Calculated properties

GaAl11 (space group Amm2), neutral interstitial Ga (Ga_i), 36-atom supercell by DFT-LDA -> electronic density of states near the Fermi level (within about 0.4 eV) 0.402 states/eV per atom
TiTaSiGe (space group Pmn21), (100) surface, 7.0 Å film by DFT (PBE) -> E_surf 1.64 J/m^2
PdSeS (space group P2_1/c), (010) surface plane, 5.7 Å slab by DFT (PBE) -> valence band maximum below the vacuum level 5.16 eV
ScGaAl2O6 (space group R3) by MACE-MPA-0+D3(BJ) (machine-learned potential) -> formation energy -3.06 eV per atom
BiSbSe2S (space group R3m) by PBE+D3(BJ) -> K_0 38 GPa
ordered Mg0.2Cd0.4Zn0.4Te (space group Imm2), As-on-Te substitution (As_Te) (site 5 of 5), 10% As-doped by DFT (PBEsol) -> a 4.390 Å, b 4.374 Å, lattice parameter c 31.93 Å, ⟨d_NN⟩ (dopant site, 4-fold coordination) 2.507 Å, atomic volume change ΔΩ/Ω_0 -2.520 %
GaAlO3 (space group R3c), (11-20) surface plane, 9.8 Å slab by PBEsol+D3(BJ) -> CBM depth below vacuum 4.83 eV
Mg3Zn2O5 (space group Immm) by DFT (PBE) -> volume per atom 9.8 Å³/atom
ordered Ge1.5Si1.5N4 (space group Imm2), In-on-Si substitution (In_Si) (4-fold site), 1 of 6 replaced by revTPSS (remark: doubtful) -> total spin magnetic moment of the cell 0.238 μ_B, largest local magnetic moment (spin contribution) 0.034 μ_B
BaZrO3 (space group Cmmm), N-on-O substitution (N_O) (site 2 of 2), 8.33% N-doped, under +0.8% (110) epitaxial strain by DFT (PBE) -> total spin magnetic moment of the cell 1 μ_B, largest local magnetic moment (spin contribution) 0.466 μ_B
ZrSeTe (space group P-6m2), neutral Te-on-Se antisite, 24-atom cell, from the pure elements by DFT-LDA (remark: doubtful: it includes the strain energy of another functional's geometry) -> E_form 0.64 eV
MoO2-type TcO2 by SevenNet-l3i5 (machine-learned potential) -> formation energy -1.40 eV per atom [observed: formation enthalpy -433 kJ/mol (monoclinic)]
TiSeTe, sheet by HSEsol -> calculated electronic band gap 0.62 eV
Ru2CoPtAl4 (space group P4/mmm), (110) surface plane, 10.5 Å slab by BLYP -> workfunction 4.47 eV
ordered InP0.5As0.5 (space group P3m1), (11-20) surface plane, 6.3 Å slab by DFT (PBEsol) -> calculated direct gap E_g,dir 1.366 eV
TiAl (space group P-3m1) by DFT (PBE) -> formation energy -0.16 eV per atom [observed: TiAl (P4/mmm): formation enthalpy -73 kJ/mol]
pyrite-type CdS2, (001) surface plane, 9.4 Å slab by DFT (PBE) -> valence band maximum below the vacuum level 4.93 eV
CuAl2SiN4 (space group P-6m2), (11-20) surface plane, 6.3 Å slab by DFT (PBEsol) -> calculated electronic band gap 0.44 eV
1T-HfSe2, 2D form, 2L by DFT-LDA -> CBM depth below vacuum 5.32 eV
ZrAsBr (space group P3m1), 2D form, 2L by HSEsol (remark: doubtful) -> CBM depth below vacuum 3.42 eV
Nb4TiN5 (space group I4/mmm), W-on-Nb substitution (W_Nb) (site 1 of 2), 1 of 20 replaced by r2SCAN meta-GGA -> electronic density of states near the Fermi level (within about 0.4 eV) 0.414 states/eV per atom
Ba2IrO4 (space group I4/mmm), (001) surface plane, 6.5 Å slab by optB88-vdW -> electronic density of states near the Fermi level (within about 0.2 eV) 0.474 states/eV per atom
RhPtO4 (space group Cmmm), (010) surface, 6.4 Å film by DFT (PBEsol) -> electronic density of states near the Fermi level (within about 0.2 eV) 0.655 states/eV per atom
ordered Hf0.5Ti0.5SnS4 (space group P1) by TPSS -> electronic density of states near the Fermi level (within about 0.4 eV) 0.132 states/eV per atom